Calculated properties

At the PBEsol level, monoclinic WAs₂ [C2/m] shows a N(E) within ~0.2 eV of EF of 0.415 states/eV per atom.
According to HISS, AuIn [P21/m] has a N(E) within ~0.2 eV of EF of 0.259 states/eV per atom.
According to HISS, tetragonal YFe₂C₂ [I4/mmm] has a N(E) within ~0.2 eV of EF of 0.197 states/eV per atom.
At the PBEsol level, B1 NpS shows a N(E) within ~0.2 eV of EF of 3.019 states/eV per atom, a mean Fermi speed of 1.137 10⁵ m/s, a spin polarization near the Fermi level of 78.78 %, an arithmetic mean of the Voigt and Reuss shear moduli of 54.47 GPa, a Young's modulus (Voigt–Reuss–Hill average) of 139.4 GPa and a C11 of 305.9 GPa.
According to HSE06, Au7Al [I4/mmm] has a N(E) within ~0.2 eV of EF of 0.211 states/eV per atom.
At the HSE06 level, NaCl-type GaTe (uniaxial strain ε = +0.75% along [001]) shows a N(E) within ~0.2 eV of EF of 0.387 states/eV per atom, a mean Fermi speed of 11.57 10⁵ m/s, a strain energy per atom of -0.236 meV atom⁻¹ and a longitudinal stress in uniaxial tension (+) or compression (−) of -0.354 GPa.
According to rMGGAC, trigonal Fe₂In [P3̄m1] (constrained to the Fe₂Al lattice) has a N(E) within ~0.2 eV of EF of 0.291 states/eV per atom, a mean Fermi speed of 7.070 10⁵ m/s, a spin polarization near the Fermi level of 14.33 % and a maximum spin magnetic moment on a single atom of 2.575 Bohr magnetons.
At the r²SCAN level, tetragonal Pd₄Cu₅ [I4/mmm] shows a N(E) within ~0.2 eV of EF of 0.482 states/eV per atom.
At the LDA+SOC level, tetragonal TiCrAl₆ [P4/mmm] shows a N(E) within ~0.2 eV of EF of 0.595 states/eV per atom, a maximum spin magnetic moment on a single atom of 1.167 Bohr magnetons and a maximum absolute local orbital moment of 0.011 Bohr magnetons.
At the r²SCAN level, rhombohedral Zr₃MoSe₆ [R3̄] shows a N(E) within ~0.2 eV of EF of 0.437 states/eV per atom, a spin polarization near the Fermi level of 5.16 % and a maximum spin magnetic moment on a single atom of 1.647 Bohr magnetons.
According to r²SCAN, Fe4Co [C2/m] has a N(E) within ~0.2 eV of EF of 0.385 states/eV per atom, a spin polarization near the Fermi level of -34.43 % and a maximum spin magnetic moment on a single atom of 2.731 Bohr magnetons.
At the PBEsol level, TiCo [Pm-3m] (-1.2% uniaxial strain along [111]) shows a N(E) within ~0.2 eV of EF of 1.184 states/eV per atom, a mean Fermi speed of 3.217 10⁵ m/s, a spin polarization near the Fermi level of 6.67 %, a maximum spin magnetic moment on a single atom of 0.683 Bohr magnetons, a magnetocrystalline anisotropy K per atom (K > 0 for an easy axis) of 0.001 meV atom⁻¹ and a Ku of 0.009 MJ/m³.
According to r²SCAN, orthorhombic Ni₃AgCuIn₃ [Pmm2] has a N(E) within ~0.2 eV of EF of 0.538 states/eV per atom.
At the PBEsol level, orthorhombic Ta₂SnSe₄ [Imm2] ((100) plane strained biaxially by +3.6%, remaining dimensions unchanged) shows a N(E) within ~0.2 eV of EF of 0.390 states/eV per atom, a strain energy per atom of 20.63 meV atom⁻¹ and a mean biaxial stress (tension positive) of 3.708 GPa.
At the LDA level, monoclinic AuGa [P2₁/m] (constrained to the AuAl lattice) shows a N(E) within ~0.2 eV of EF of 0.243 states/eV per atom.
According to r²SCAN+D3(BJ)-ATM, FeB-type TiSi [Pnma] (+4.5% shear strain between [010] and [001]) has a N(E) within ~0.2 eV of EF of 0.279 states/eV per atom, a strain energy per atom of 9.495 meV atom⁻¹ and a shearing stress (τ) of 4.616 GPa.
At the PBEsol level, orthorhombic Ta₃Ru₄Cu [Pmmm] (uniaxial strain ε = -1% along [001]) shows a N(E) within ~0.2 eV of EF of 0.364 states/eV per atom, a strain energy per atom of 0.959 meV atom⁻¹ and a longitudinal stress in uniaxial tension (+) or compression (−) of -1.965 GPa.
At the r²SCAN level, hexagonal NbMnIn [P6₃/mmc] shows a N(E) within ~0.2 eV of EF of 0.551 states/eV per atom, an arithmetic mean of the Voigt and Reuss shear moduli of 57.23 GPa, a Young's modulus (Voigt–Reuss–Hill average) of 146.6 GPa, a C11 of 204.9 GPa, a C12 of 99.56 GPa and a C13 of 45.28 GPa.
According to HSE06, B20 MnGe has a N(E) within ~0.2 eV of EF of 0.365 states/eV per atom, a spin polarization near the Fermi level of -7.94 % and a maximum spin magnetic moment on a single atom of 3.118 Bohr magnetons. Measurements on MnGe (P213) find an ordered moment of 1.81 μB (for Mn, in a model of a helix of constant moment, at 1.8 K, by neutron diffraction, on a powder).
At the r²SCAN level, NbMoCo [P3m1] shows a N(E) within ~0.2 eV of EF of 0.890 states/eV per atom, a mean Fermi speed of 3.698 10⁵ m/s, a spin polarization near the Fermi level of -9.32 % and a maximum spin magnetic moment on a single atom of 1.660 Bohr magnetons.
According to TPSS, rhombohedral Ag₃Cu₃Sn₂ [R3m] has a N(E) within ~0.2 eV of EF of 0.224 states/eV per atom.
According to PBEsol, B19 TiAu (at 2.5 GPa) has a N(E) within ~0.2 eV of EF of 0.959 states/eV per atom, a mean Fermi speed of 3.226 10⁵ m/s, a spin polarization near the Fermi level of 6.55 % and a maximum spin magnetic moment on a single atom of 0.395 Bohr magnetons. In the lab, TiAu (orthorhombic Pmma) at ambient pressure shows an ordered moment of 0.15 μB (for Ti, neutron diffraction).
According to AM05, tetragonal BaIr₂BAs [I4mm] (shear strain of +5.4% between the [110] and [001] directions) has a N(E) within ~0.2 eV of EF of 0.285 states/eV per atom.
At the TPSS level, hexagonal Mg₆MnAs₂ [P6̄2m] (uniaxial strain ε = -0.75% along [0001]) shows a N(E) within ~0.2 eV of EF of 0.545 states/eV per atom, a spin polarization near the Fermi level of -57.65 % and a maximum spin magnetic moment on a single atom of 3.571 Bohr magnetons.